First-principles data

r²SCAN+rVV10 predicts that cotunnite-type barium dibromide has a V/N of 33.6 Å^3/atom. Measurements on it find a volume of 33.90 Å³/atom (diffraction).